Crystal  Space group  System  Theory  Remark  Result  experimental value
SnGe2Pb5  R3m  -  DFT-PBEsol  -  formation energy from the elements 0.27 eV atom⁻¹  -
TiNiSi  P4/nmm  -  DFT-r2SCAN  -  formation energy from the elements -0.79 eV atom⁻¹  -
VFeCoSn  F-43m  -  AM05  -  net magnetic moment μ 0.49 μB per atom  -
MgPtPdSn  Pmmm  -  DFT (LDA)  -  calculated bandgap energy 0.00 eV  -
Co2Pt8ZnCd  I4/mmm  at 15 GPa  DFT-PBEsol  without LO-TO splitting  highest-frequency Γ mode without LO–TO splitting 281 cm-1  -
Zr2Pt2GaSb  I-42d  -  PET-OMat-S (machine-learned potential)  -  elastic stiffness constant C<sub>44</sub> 68.68 GPa; ν<sub>VRH</sub> 0.303; longitudinal sound velocity v<sub>l</sub> (polycrystalline) 4.648 km s⁻¹; S-wave velocity of the polycrystalline material 2.471 km s⁻¹; elastic Debye temperature θ<sub>D</sub> 298.0 K  -
Ba<sub>3</sub>MgC<sub>4</sub>N<sub>8</sub>  R-3m  -  WC  doubtful: it includes the strain energy of another functional's geometry  mixing energy relative to MgCN<sub>2</sub> and BaCN<sub>2</sub> in the R-3m structure 73.98 meV atom⁻¹  -
CaAu2Ge2  I4/mmm  -  DFT-PBEsol  -  ρλ along the c-axis 10.22 10⁻¹⁶ Ω m²  -
Mg<sub>6</sub>Ga<sub>3</sub>Si<sub>2</sub>Ge  C2  (001) in-plane biaxial strain of -0.8%  BEEF-vdW  -  volume per atom 19.6 Å³ per atom  -
TiPtS2Te2  P3m1  -  r2SCAN+rVV10  -  incompressibility 35 GPa  -
NbW<sub>2</sub>  C2/m  -  vdW-DF3-opt1  -  density of states within about 0.2 eV of the Fermi energy 0.463 states/eV per atom  -
MnZnSn<sub>2</sub>O<sub>6</sub>  R3  -  DFT-HSE06  without LO-TO splitting  highest-frequency Γ mode without LO–TO splitting 638 cm-1  -
Be<sub>2</sub>Zn<sub>4</sub>Se<sub>2</sub>Te<sub>3</sub>S  Cm  -  DFT-PBEsol  -  m<sub>e</sub>* 0.14 m0  -
MgZn<sub>5</sub>S<sub>2</sub>Te<sub>4</sub>  P3m1  pressurized to 6 GPa  DFT-PBEsol  -  volume per atom 23.3 Å³ per atom  -
RuPt  P4/mmm  [100], [001] shear strain component = +6.75%  DFT-PBEsol  without LO-TO splitting  highest-frequency Γ mode without LO–TO splitting 235 cm-1  -
WPt<sub>2</sub>Ni  I-4m2  -  DFT-PBEsol  -  mean ρ<sub>0</sub> × λ over crystal directions 10.26 10⁻¹⁶ Ω m²; basal-plane ρλ 8.035 10⁻¹⁶ Ω m²; ρλ along the c-axis 23.02 10⁻¹⁶ Ω m²; ν<sub>VRH</sub> 0.330; longitudinal sound velocity v<sub>l</sub> (polycrystalline) 4.922 km s⁻¹; S-wave velocity of the polycrystalline material 2.480 km s⁻¹  -
CaHfN<sub>2</sub>  I-42d  -  DFT-r2SCAN  doubtful: two programs disagree under PBEsol  lattice constant a 5.428 Å; cell parameter along the c axis 8.912 Å  -
Be4IrAl  F-43m  -  SevenNet-0+D3(BJ) (machine-learned potential)  without LO-TO splitting  highest-frequency Γ mode without LO–TO splitting 833 cm-1  -
ordered Mg<sub>0.25</sub>Cd<sub>0.75</sub>S  R3m  (10-10) in-plane biaxial strain of -1.5%  DFT-HSE06  -  calculated bandgap energy 2.44 eV  -
GaPO<sub>4</sub> (gallium phosphate)  I-4  -  PBEsol+U  -  volume per atom 14.2 Å³ per atom  GaPO4 (P3121): volume = 12.74 Å³/atom (293 K, diffraction)
3R-NbS2  R3m  +3% shear strain between [11-20] and [0001]  GFN1-xTB (tight binding)  doubtful: it relaxed to a cell whose proportions differ from the given one's by over 8%; without LO-TO splitting  highest-frequency Γ mode without LO–TO splitting 344 cm-1  unstrained NbS2 (3-layer polytype, R3m): highest zone-centre phonon = 450 cm⁻¹ (Raman spectroscopy)
Mn<sub>3</sub>Pt<sub>2</sub>  P4/mmm  -  PET-OMat-S (machine-learned potential)  not the ground state  G<sub>H</sub> 57.11 GPa; VRH-averaged elastic modulus E 152.3 GPa; elastic stiffness constant C<sub>11</sub> 229.2 GPa; elastic stiffness constant C<sub>12</sub> 71.23 GPa; elastic stiffness constant C<sub>13</sub> 146.1 GPa; elastic stiffness constant C<sub>33</sub> 208.7 GPa  -
Pb<sub>6</sub>SnS<sub>7</sub>  R-3m  -  PET-MAD-S 1.6 (machine-learned potential)  -  lowest ω<sub>opt</sub>(Γ) (< 0 if imaginary) 16.86 cm-1  -
BaSrBi<sub>2</sub>B<sub>2</sub>S<sub>8</sub>  Cm  -  PET-MAD-S 1.6 (machine-learned potential)  -  max. Γ phonon freq. (computed cell) 908.9 cm-1  -